compound	symmetry	case	method	remark	result	experimental value
gadolinium gallium oxide (GdGa3O6)	R3	+1.2% [0001] uniaxial strain	HSE06	-	volume 10.8 Å³ per atom	-
barium magnesium copper phosphide (BaMgCu2P2)	P-3m1	(11-20) biaxial strain, ε = +0.5%	BEEF-vdW	-	volume 19.3 Å³ per atom	-
tantalum niobium vanadium nitride (Ta2Nb2VN5)	P3m1	-	PBEsol	-	bulk modulus 347 GPa	-
K2AcLaSe4	P2/m	-	r²SCAN	-	formation energy -2.10 eV per atom	-
Zn4S2SeTe	R3m	-	LDA+U	-	computed smallest direct gap 0.482 eV	-
MgSiO3	R32	at 6 GPa	r²SCAN	-	volume 8.4 Å³ per atom	MgSiO3 (Pbca) at ambient pressure: volume 10.41 Å³/atom (diffraction)
YHfInAl	P4mm	-	PBEsol	-	elastic constant C33 127.9 GPa; elastic constant C44 73.07 GPa; Poisson's ratio (Hill average) 0.271; longitudinal speed of sound in a polycrystal 4.304 km/s; transverse speed of sound in a polycrystal 2.412 km/s; elastic Debye temperature 287.6 K	-
tantalum vanadium molybdenum oxide (TaV2MoO6)	R3	at 5 GPa	PBEsol	doubtful: it relaxed to a cell whose proportions differ from the given one's by over 8%	largest spin moment on one atom 1.489 μB	-
copper mercury oxide (Cu2HgO3)	R-3m	-	LDA	doubtful: it includes the strain energy of another functional's geometry	formation energy -0.64 eV per atom	-
intermetallic Cu2AuIn	P4/mmm	-	PBEsol	-	formation energy -0.06 eV per atom	-
ordered Ge0.125Si0.875	Cm	(001) biaxial strain, ε = -2.4%	PBEsol+SOC	-	volume 19.7 Å³ per atom	-
Hf2ZrTa3Cr6	Cmmm	-	PBEsol+DMFT	-	largest lasting moment of a d shell in the paramagnet 0.926 μB; largest instantaneous moment of a d shell 2.177 μB; mass enhancement of the quasiparticles 1.735	-
AuCd-type MoPt	-	(010) biaxial strain, ε = -0.8%	MEAM (force field)	-	volume 14.6 Å³ per atom	-
GaPSSe3	P1	-	PBE0	-	computed band gap 3.33 eV	-
GeSb2Se2Te2	R-3m	+2% biaxial strain in the (10-10) plane	PET-OMat-S (machine-learned potential)	without LO-TO splitting	highest zone-center phonon frequency 171 cm⁻¹	-
iron nickel telluride (FeNi2Te4)	C2/m	(001) biaxial strain, ε = +2%	r²SCAN+rVV10	-	density of states within about 0.2 eV of the Fermi level 0.712 states/eV per atom; energy relative to the unstrained cell 8.088 meV/atom; mean in-plane stress, positive in tension 3.199 GPa	-